crystal	symmetry	system	method	result	lab value
AgMnO$_{4}$	No. 88	-	r²SCAN	V/N 12.2 Å^3/atom	AgMnO4 (P21/c): volume 13.93 Å³/atom (diffraction)
GaBCH$_{3}$F$_{3}$	No. 164	-	r2SCAN+D4	net magnetic moment μ 0.00 μ_B/atom	-
AlCu$_{4}$Zn	No. 38	-	r²SCAN	net magnetic moment μ 0.00 μ_B/atom	-
As$_{4}$Ga$_{2}$SnZn	No. 121	start: r²SCAN, carriers: electrons	G0W0@r2SCAN, with spin-orbit coupling where it matters, averaged at 300 K, over all directions	⟨m$_{e}$*⟩ (G₀W₀) 0.05 mₑ	-
orthorhombic InS	-	-	DD-RSH-CAM with spin-orbit coupling	calculated bandgap energy 2.00 eV	band gap 2.07 eV (β, orthorhombic, indirect)
K2ReN3	Cmcm	-	r²SCAN	V/N 20.4 Å^3/atom	-
CuAu-ordered AlGaN$_{2}$	-	temperature: 300, grain: 20	Boltzmann equation in r2SCAN	directionally averaged lattice thermal conductivity κ$_{L}$ at 300 K from the r2SCAN phonon BTE 145.14 W/(m·K); r2SCAN BTE phonon thermal conductivity κ$_{ph}$ in the direction of poorest heat conduction at 300 K 118.52 W/(m·K); κ$_{L}$ anisotropy (max/min) at 300 K from the r²SCAN phonon BTE 1.34; average phonon broadening relative to mode frequency at 300 K from the BTE with the r2SCAN functional 0.33 %; coherence fraction κ$_{C}$/(κ$_{P}$ + κ$_{C}$) at 300 K from r2SCAN BTE calculations 0.04 %; mean phonon thermal conductivity κ$_{ph}$ at 300 K and 20 nm grain size calculated with the r2SCAN functional 18.2 W/(m·K)	-
Cr$_{2}$Mg$_{6}$S$_{9}$	No. 162	-	HSE	calculated direct band gap 2.63 eV	-
CdHf$_{2}$MgN$_{4}$	No. 160	-	r2SCAN+rVV10	density 9.09 g/cm^3; cohesion energy 5.76 eV atom⁻¹	-
OsN3F2	P-1	-	DD-r2SCANH with spin-orbit coupling	calculated bandgap energy 4.55 eV	-
Ni$_{2}$O$_{7}$ScY	No. 74	-	r2SCAN+U	shear modulus 128 GPa; Young's modulus of elasticity 321 GPa	-
FMg$_{3}$N$_{3}$Nb	No. 160	-	r²SCAN	enthalpy of formation -1.51 eV atom⁻¹	-
epsilon-Cu3Sn	Pmmn	-	the Boltzmann equation for a metal (on r2SCAN's electron-phonon coupling, with PBEsol's spin-orbit correction)	electron MFP at 300 K (r²SCAN, incl. SOC correction if any) 16.0 nm; intrinsic (phonon-limited) resistivity ρ at 300 K 6.39 μΩ·cm; r2SCAN resistivity of a square wire of width 8 nm at 300 K, including any spin-orbit correction 15.9 μΩ·cm; electron transport relaxation time τ$_{tr}$ at 300 K (Drude model, r2SCAN, incl. any SOC correction) 13.9 fs; resistivity along the most resistive direction divided by that along the least resistive (r²SCAN, any spin-orbit correction included) 1.31; phonon-limited resistivity at 300 K along the most conductive direction (r2SCAN, with any spin-orbit correction) 5.58 μΩ·cm	Cu3Sn (phase not stated): resistivity 8.93 μΩ cm (298 K)
As$_{2}$Ca$_{2}$Mg	No. 36	-	HSE	calculated direct band gap 2.21 eV; density 3.32 g/cm^3; energy relative to competing phases -12 meV atom⁻¹	-
Bi$_{2}$La	No. 12	-	r²SCAN	calculated bandgap energy 0.00 eV	-
Sr2MgBi2	Cmc21	-	HSE	calculated bandgap energy 1.01 eV	-
Lu$_{4}$O$_{9}$Sr$_{3}$	No. 155	-	r2SCAN0	calculated bandgap energy 5.74 eV	-
Co4Sn6Te3S3	R-3	temperature: 300	Boltzmann equation in PET-MAD, on a structure that the potential relaxed and DFT didn't	wave-like tunneling fraction of κ$_{L}$ at 300 K from the Boltzmann transport equation with a machine learning potential 14.59 %; MLIP-BTE ratio of four-phonon to total scattering for heat-conducting modes at T = 300 K 14.7 %; MLIP-BTE mean free path Λ$_{50}$ at 50% thermal conductivity accumulation at 300 K 47.5 nm; a-axis lattice thermal conductivity at 300 K (BTE, machine-learned potential) 1.28 W/(m·K); b-axis lattice thermal conductivity at 300 K (machine-learned interatomic potential, phonon BTE) 1.28 W/(m·K); lattice thermal conductivity along [001] at 300 K obtained by solving the BTE with MLIP force constants 1.44 W/(m·K)	-
AsGeSi	No. 166	-	r2SCAN+D4	enthalpy of formation -0.01 eV atom⁻¹	-
RuSb3	Im-3	-	r²SCAN	shear modulus 35 GPa; Young's modulus of elasticity 94 GPa	-
O$_{6}$Sb$_{2}$W	No. 2	-	HSE	calculated bandgap energy 2.46 eV	O6Sb2W (P-1): band gap 2.38 eV (nanostructure, UV-vis absorption edge of a suspension)
AsS$_{2}$Zn$_{3}$	No. 44	-	r2SCAN, from the Fermi surface	average plasma frequency ω$_{p}$ 2.71 eV	-
MgP$_{2}$SrZn	No. 156	-	r2SCAN+rVV10	net magnetic moment μ 0.00 μ_B/atom	-
BeCu$_{2}$Se$_{4}$Si	No. 82	-	r²SCAN	V/N 19.6 Å^3/atom	-